Simulation summary

Formula	Space group	Case	experimental value	Functional	Result
layered LiNbO<sub>2</sub>	-	+3% uniaxial strain along [11-20]	-	r2SCAN	computed lowest direct bandgap 1.516 eV
monoclinic Ag<sub>2</sub>ZnSiSSe<sub>3</sub>	No. 8	-	-	HSE06	computed lowest direct bandgap 1.671 eV
K2NaH2F	Cm	-1.2% biaxial strain in the (001) plane	-	HSE06	computed lowest direct bandgap 4.651 eV
monoclinic AlSb<sub>3</sub>S<sub>2</sub>Se<sub>4</sub>	No. 8	-	-	PBEsol+D3(BJ)+SOC	computed lowest direct bandgap 1.240 eV
zinc-blende ZnS	F-43m	-0.5% biaxial strain in the (111) plane	unstrained ZnS (β, F-43m): band gap 3.6 eV (0 K)	LDA	computed lowest direct bandgap 2.389 eV
tetragonal SnGeO<sub>4</sub>	No. 119	at 5 GPa	-	r2SCAN	computed lowest direct bandgap 2.936 eV
rhombohedral Mg<sub>4</sub>SeTe<sub>3</sub>	No. 160	-0.8% biaxial strain in the (0001) plane	-	HSE06	computed lowest direct bandgap 2.797 eV
CsRb3H4Se4	P1	-1% uniaxial strain along [100]	-	WC	computed lowest direct bandgap 2.582 eV
BeLi2Cl4	I-42m	-	-	HSEsol	computed lowest direct bandgap 7.612 eV; G<sub>VRH</sub> 7.49 GPa; Young's modulus E in the Hill approximation 19.80 GPa; C<sub>11</sub> 24.36 GPa; C<sub>12</sub> 11.65 GPa; C<sub>13</sub> 17.66 GPa
trigonal Cs<sub>3</sub>NaMoWO<sub>8</sub>	No. 156	-	-	HSE06	computed lowest direct bandgap 6.397 eV
wakefieldite (YVO<sub>4</sub>)	-	+4.5% shear strain between [001] and [100]	unstrained YVO4 (I41/amd): optical gap 3.7 eV (powder, 295 K, inflection point of the photoluminescence excitation edge)	HISS+SOC	computed lowest direct bandgap 5.374 eV; E(ε) − E(0) 4.417 meV per atom; shear stress τ 2.398 GPa
trigonal Cd<sub>2</sub>Be<sub>4</sub>S<sub>3</sub>Se<sub>3</sub>	No. 156	-	-	HSE06	computed lowest direct bandgap 3.118 eV; m<sub>h</sub>* (harmonic average over directions) 0.612 m₀; G<sub>VRH</sub> 36.27 GPa; Young's modulus E in the Hill approximation 93.04 GPa; C<sub>11</sub> 113.5 GPa; C<sub>12</sub> 44.03 GPa